Computed values

Crystal	Symmetry	Method	Result	experiment
C₁₃H₁₃N₅O	No. 2	r2SCAN+rVV10	electrons per atom (filled shells, N 2p) 3.7; band centre from the valence band top (filled shells, N 2p) -4.81 eV	-
Sb₂AsP	No. 8	r2SCAN+rVV10	hole density of states mass 0.71 m_e; effective density of valence states at 300 K 1.5e+19 per cm³; distance to the next valence band 0.84 eV	-
CsPaIrO6	Imma	r2SCAN	energy above hull 29 meV/atom; cohesive energy 5.62 eV/atom; density 6.88 g/cm³; formation energy with spin-orbit coupling -2.179 eV/atom	-
Ba₃Zn₈Al₃	No. 71	r2SCAN	absorption of a small sphere in water (400 to 700 nm) 15 μm²/μm³; absorption of a small sphere in water (700 to 1350 nm) 4.8 μm²/μm³	-
Ba₄Ce₃O₁₀	No. 139	r2SCAN	hydrostatic bulk modulus 108 GPa	-
KLiICl	No. 156	r2SCAN+rVV10	energy above hull 92 meV/atom; cohesive energy 3.14 eV/atom; density 2.65 g/cm³; formation energy with spin-orbit coupling -1.810 eV/atom	-
LaNiSi₃	No. 65	r2SCAN	unscreened plasma energy of free electrons 3.64 eV; least unscreened plasma energy over polarisations 2.30 eV; lowest plasmon 15.43 eV; sunlight absorbed by an opaque piece 47 %; daylight through a 10 nm film 26 %; width of hyperbolic range 0.00 eV	-
Ca3Mn2O7	I4/mmm	GW (G0W0@r2SCAN)	calculated band gap 2.90 eV	Ca3Mn2O7 (Cmc21): band gap = 1.29 eV (polycrystal, 295 K, diffuse reflectance)